Computed values

| Compound | Space group | Method | Remark | Result | experimental value |
|---|---|---|---|---|---|
| YNiCuGa2 | I-4m2 | DFT (r2SCAN) | - | width of the energy range where the principal components of Re ε differ in sign 0.00 eV; average interband ε₂ between 800 and 2500 nm 26 | - |
| LiLaOTe | P4/nmm | DFT (r2SCAN) | - | number of 5d electrons per lanthanum atom in filled states 1.3; VBM-referenced center of mass of the occupied La 5d partial DOS -3.14 eV; number of 4f electrons per lanthanum atom in filled states 0.2; VBM-referenced center of mass of the occupied La 4f partial DOS -2.36 eV; number of 2p electrons per oxygen atom in filled states 4.7; VBM-referenced center of mass of the occupied O 2p partial DOS -3.06 eV | - |
| KIn3O2F6 | P-3m1 | DFT (r2SCAN) | - | number of 3p electrons per potassium atom in filled states 6.0; VBM-referenced center of mass of the occupied K 3p partial DOS -10.18 eV; number of 5s electrons per indium atom in filled states 0.5; VBM-referenced center of mass of the occupied In 5s partial DOS -4.46 eV; number of 5p electrons per indium atom in filled states 0.6; VBM-referenced center of mass of the occupied In 5p partial DOS -2.96 eV | - |
| Pd2InS3 | P-3m1 | DFT (r2SCAN) | - | ρλ along the worst axis 49.1 ×10⁻¹⁶ Ω m² | - |
| La6SiAs2Se3 | C2/m | r²SCAN+rVV10 | - | bare intraband plasma frequency ħω_p 3.57 eV; minimum Drude plasma frequency over polarization directions 3.49 eV; ħω of the lowest plasmon 1.07 eV; width of the transparent region above the plasmon frequency 0.00 eV; fraction of incident sunlight absorbed by an opaque specimen 67 %; visible light transmittance of a 10 nm film 58 % | - |
| C4H7N3O3 | P21/c | r²SCAN+rVV10 | - | atomic volume 9 Å³ per atom | volume = 8.67 Å³/atom (293 K, diffraction) |
| TiRh2Au | P4/mmm | DFT (r2SCAN) | metallic, and in good metals electrons carry most of the heat | B/G 2.00; compressional wave velocity 5.41 km/s; sound velocity v_T (shear mode) 2.97 km/s; average elastic wave velocity v_m 3.31 km/s; Debye temperature T_D 401 K; minimum lattice thermal conductivity 1.0 W/mK | - |
| RbMnScS3 | Cmcm | DFT (r2SCAN) | - | Mn–S nearest-neighbor distance 2.33 Å; Sc–S nearest-neighbor distance 2.62 Å; Rb–S nearest-neighbor distance 3.35 Å | - |
| CmH2At | R-3m | r²SCAN+rVV10 | - | electron density-of-states effective mass 5.4 m_e; effective density of states in the conduction band at 300 K 3.2e+20 cm⁻³; separation between the lowest conduction band and the next one of the same spin 0.05 eV; valence-band hole effective mass 0.91 m_e; m*_DOS,h 3.0 m_e; 300 K effective density of valence-band states N_V 1.3e+20 cm⁻³ | - |
| RbKIrF6 | P312 | DFT (r2SCAN) | - | highest spin moment in any atom-centred sphere 0.53 μB | - |
| Mg3HfIr4 | P4/mmm | DFT (r2SCAN) | - | K_0 177 GPa | - |
| Sr4Ca3Zn2 | C2/m | DFT (r2SCAN) | - | shear elastic modulus 6.7 GPa; tensile modulus 17.8 GPa; Poisson's ratio 0.33; density 2.66 g/cm³; bulk modulus under hydrostatic loading 17.0 GPa; elastic anisotropy index Aᵁ 1.6 | - |
| NaCd2Zn2P3 | R-3m | DFT (r2SCAN) | - | calculated E_g 0.7 eV | - |
| CaCuP2O7 | P-1 | DFT (r2SCAN) | - | hole effective mass m_h* at 13° from [010] 21 m_e; hole mass 10° off the bc-plane normal 47 m_e | - |
| BSeF | P3m1 | r²SCAN+rVV10 | - | ΔE_f -1.4 eV/atom | - |
| GdCuPb | P63/mmc | DFT (r2SCAN) | - | Cu–Pb nearest-neighbor distance 2.65 Å; Gd–Cu nearest-neighbor distance 3.26 Å | - |
| YbBr2 | Pbcn | r²SCAN+rVV10 | - | elastic stiffness constant C11 36.7 GPa; elastic stiffness constant C12 26.2 GPa; elastic stiffness constant C13 22.5 GPa; elastic stiffness constant C22 45.4 GPa; elastic stiffness constant C23 22.9 GPa; elastic stiffness constant C33 46.2 GPa | - |
| Sc3RuRh2 | P4/mmm | DFT (r2SCAN) | - | Sc 3d partial density of states at the Fermi level per eV per Sc atom 0.31; Ru 4d partial density of states at the Fermi level per eV per Ru atom 0.24; Rh 4d partial density of states at the Fermi level per eV per Rh atom 0.22 | - |
| RbNaPtP2 | Cmcm | DFT (r2SCAN) | - | K_0 31 GPa | - |
| MgIn | I41/amd | DFT (r2SCAN) | - | DOS at the Fermi level 0.38 per eV per atom | - |
| Rb2EuCdBi2 | P-4m2 | r²SCAN+rVV10 | - | ΔE_f -0.7 eV/atom | - |
| NaNiPaSe3 | Cmcm | hybrid DFT (HSE06) | - | calculated minimum vertical gap between the valence and conduction bands 1.37 eV; bandgap calculated with spin–orbit coupling (SOC) 1.20 eV; calculated lowest direct bandgap including spin-orbit interaction 1.28 eV | - |
| MgCrTi(PO4)3 | R3c | r²SCAN+U | - | electric field gradient V_zz at P 1.97 ×10²¹ V/m²; (V_xx − V_yy)/V_zz at the P site 0.83 | - |
| Au(HF2)F4 | C2 | r²SCAN+rVV10 | - | electron density-of-states effective mass 7.5 m_e; effective density of states in the conduction band at 300 K 5.2e+20 cm⁻³; spacing of the two lowest CBs 0.57 eV; valence-band hole effective mass 8.0 m_e; m*_DOS,h 18 m_e; 300 K effective density of valence-band states N_V 1.9e+21 cm⁻³ | - |